Simulation summary

Q: What does PBEsol give for zinc-blende ZnS (F-43m, #216) (+1% uniaxial strain parallel to [111])?
A: The cell volume per atom is 19 Å³/atom.
As measured, unstrained ZnS (F-43m) has a volume of 19.78 Å³/atom (diffraction).

Q: What does PBEsol give for zinc-blende cadmium selenide (F-43m, #216)?
A: The cell volume per atom is 28 Å³/atom.
In the lab, CdSe (P63mc) shows a volume of 28.05 Å³/atom (diffraction).

Task: estimate the LDA result for marcasite FeS2 (Pnnm) (at 15 GPa).
Answer: cell volume per atom 12 Å³/atom
When FeS2 (Pnnm) at ambient pressure is measured, the volume is 13.61 Å³/atom (diffraction).

Task: estimate the PBEsol result for BeZn2Cu3 (P-3m1).
Answer: cell volume per atom 12 Å³/atom

Task: estimate the PBEsol result for rhombohedral Zr2CN (R-3m, #166).
Answer: cell volume per atom 12 Å³/atom

Q: What does PBEsol give for trigonal AlGa2P2Sb (P3m1, #156)?
A: The cell volume per atom is 23 Å³/atom.

Q: What does PBE give for hexagonal LiYGe (P6_3mc, #186)?
A: The cell volume per atom is 20 Å³/atom.

Q: What does vdW-DF2 give for rhombohedral tungsten disulfide?
A: The cell volume per atom is 20 Å³/atom.
In experiments on it, the volume is 17.74 Å³/atom (diffraction).

Task: estimate the PBEsol result for NbRuRhAl (P4mm).
Answer: cell volume per atom 14 Å³/atom

Task: estimate the PBEsol result for tetragonal SnCuNi (I4mm, #107).
Answer: cell volume per atom 14 Å³/atom

Task: estimate the r²SCAN result for trigonal TiHf2Si3 (P-3m1, #164).
Answer: cell volume per atom 18 Å³/atom

Q: What does PET-OMAD-S (machine-learned potential) give for Heusler Pd2LiGe (Fm-3m, #225)?
A: The cell volume per atom is 13 Å³/atom.

Q: What does PBEsol give for tetragonal AlB2N2P (I-4m2, #119)?
A: The cell volume per atom is 9 Å³/atom.

Task: estimate the r²SCAN result for anti-rutile dititanium nitride (+0.8% uniaxial strain parallel to [110]).
Answer: cell volume per atom 12 Å³/atom
As measured, unstrained Ti2N (P42/mnm) has a volume of 12.37 Å³/atom (diffraction).

Q: What does PBE give for cubic boron phosphide?
A: The cell volume per atom is 12 Å³/atom.
Experimentally, it has a volume of 11.77 Å³/atom (diffraction).

Task: estimate the r²SCAN result for hcp lithium metal.
Answer: cell volume per atom 21 Å³/atom
When it is measured, the volume is 21.34 Å³/atom (78 K, diffraction).

Q: What does PBEsol give for tetragonal Al2CuIr (P4/mmm, #123)?
A: The cell volume per atom is 13 Å³/atom.

Q: What does PBEsol give for NiAs-type scandium monotelluride (P6_3/mmc, #194)?
A: The cell volume per atom is 25 Å³/atom.

Task: estimate the PET-OMat-S (machine-learned potential) result for tetragonal B2NAs (P-4m2, #115).
Answer: cell volume per atom 10 Å³/atom

Q: What does PBEsol give for rock-salt KBr (Fm-3m)?
A: The cell volume per atom is 35 Å³/atom.
In experiments on KBr (Fm-3m), the volume is 35.94 Å³/atom (diffraction).

Task: estimate the PET-OMat-S (machine-learned potential) result for HfTiSi (F-43m).
Answer: cell volume per atom 21 Å³/atom

Q: What does PBE+D4 give for beta-lithium nitride (P6_3/mmc, #194) (-1.5% uniaxial strain parallel to [1-100])?
A: The cell volume per atom is 8 Å³/atom.
As measured, unstrained Li3N (P6/mmm) has a volume of 11.36 Å³/atom (diffraction).

Task: estimate the PBE result for tetragonal Cd2TeS (P-4m2, #115).
Answer: cell volume per atom 31 Å³/atom

Q: What does PBEsol give for shandite Sn2Ni3S2?
A: The cell volume per atom is 16 Å³/atom.
Experiment gives it a volume of 16.19 Å³/atom (diffraction).